* Be₂Hf₂InIr₅ (P4/mbm, #127): r²SCAN volume per atom 14.5 A^3/atom
* ReSiTi₂ (Ama2, #40): GGA-PBEsol volume per atom 14.2 A^3/atom
* Ge₂Tc₅W₂ (I4/mmm, #139): GGA-PBEsol volume per atom 14.3 A^3/atom
* Cs₃Cu₅O₄ (P2₁, #4): r2SCAN+U volume per atom 23.0 A^3/atom; vs experimental value: Cs3Cu5O4 (P21/c): volume = 23.04 Å³/atom (diffraction)
* GdO₃Ta (Amm2, #38): HSE volume per atom 12.9 A^3/atom
* Gd₂Mo₄O₁₅ (P1̄, #2): r²SCAN volume per atom 15.2 A^3/atom; vs experimental value: volume = 15.09 Å³/atom (296 K, diffraction)
* Ag₃Ge₃P₆Sn₂ (I4̄3m, #217): r2SCAN+rVV10 volume per atom 20.6 A^3/atom; vs experimental value: volume = 20.26 Å³/atom (diffraction)
* CuMg₂ScTe₄ (I4̄2m, #121): r2SCAN+rVV10 volume per atom 31.7 A^3/atom
* AgBS2 (I-42d): r²SCAN volume per atom 16.1 A^3/atom
* Ir₂Ni₂Rh (C2/m, #12): r²SCAN volume per atom 12.7 A^3/atom
* La3BiO7 (Cmcm): r²SCAN volume per atom 15.7 A^3/atom
* LaSe₂Sr (P4/mmm, #123): r2SCAN+rVV10 volume per atom 28.9 A^3/atom
* Tl8Cd3Zn9Te16 (P2): r²SCAN volume per atom 30.5 A^3/atom
* Ti5V2O13 (P-1): r2SCAN+U volume per atom 10.5 A^3/atom
* Ca₄H₁₂Rh (Im3̄m, #229): r²SCAN volume per atom 10.3 A^3/atom
* IrLaSi₃ (I4mm, #107): r²SCAN volume per atom 18.1 A^3/atom; vs experimental value: volume = 18.04 Å³/atom (diffraction)
* CsSrSbO3 (P3): r²SCAN volume per atom 22.3 A^3/atom
* NiO₈Zn₆ (Fm3̄m, #225): r2SCAN+U volume per atom 10.1 A^3/atom
* Ca2NbO4 (Pbam): r²SCAN volume per atom 12.8 A^3/atom
* Mn₃O₁₆Pb₉ (P4̄n2, #118): r2SCAN+U volume per atom 16.2 A^3/atom
* chalcopyrite As₂MgSn: r2SCAN+rVV10 volume per atom 27.4 A^3/atom
* Na2VHO2 (C2/m): r2SCAN+U volume per atom 11.0 A^3/atom
* C₂CdMgN₄ (R3̄m, #166): HSE volume per atom 12.2 A^3/atom
* InLiNiZr (F4̄3m, #216): HSE volume per atom 15.7 A^3/atom
* Be₂MgN₂ (P3̄m1, #164): HSE volume per atom 7.5 A^3/atom; vs experimental value: volume = 7.70 Å³/atom (diffraction)
* H₄₈Ni₁₃Sr₁₆ (Fm3̄m, #225): GGA-PBEsol volume per atom 10.1 A^3/atom
* ReSeTe (F4̄3m, #216): r²SCAN volume per atom 22.7 A^3/atom
* Bi₄O₁₂Ra₃ (Cmmm, #65): GGA-PBEsol volume per atom 16.8 A^3/atom
* B₆BeO₁₆Ti₃ (R3m, #160): r2SCAN+U volume per atom 8.1 A^3/atom
* LiCuBe4 (F-43m): r²SCAN volume per atom 9.1 A^3/atom
* Cr₂MnNiO₆ (R3, #146): r2SCAN+U volume per atom 9.6 A^3/atom
* KrF2 (I4/mmm): PBE0 volume per atom 22.0 A^3/atom